Formula, Symmetry, Case, Functional, Remark, Maximum zone-center phonon frequency (no LO-TO splitting) [cm⁻¹], lab value
AuSTeY, R-3m, -, HSE06 hybrid DFT, without LO-TO splitting, 281, -
Au4BaLaPd6, Immm, -, DFT (PBEsol), without LO-TO splitting, 227, -
CsNa2NbO4, I-42m, at the lattice parameters of Na2TlNbO4, r2SCAN+D3(BJ), without LO-TO splitting, 829, -
AlLaLiZn2, Imm2, -, PET-OMat-S (machine-learned potential), without LO-TO splitting, 408, -
2H-CuAlO2, P63/mmc, +1.6% biaxial strain in the (10-10) plane, DFT (PBEsol), without LO-TO splitting, 815, "unstrained CuAlO2 (rhombohedral delafossite, R-3m): highest zone-centre phonon = 767.2 cm⁻¹ (Raman spectroscopy)"
Hf3C2N, P-3m1, +1.8% shear strain between [0001] and [1-100], DFT (PBEsol), without LO-TO splitting, 661, -
Y3GaAlN5, R3m, on the lattice of In3GaAlN5, r2SCAN meta-GGA, without LO-TO splitting, 871, -
lithium peroxide, P-62m, -, DFT (PBEsol), without LO-TO splitting, 899, "LiO (P63/mmc): highest zone-centre phonon = 788 cm⁻¹ (powder, Raman)"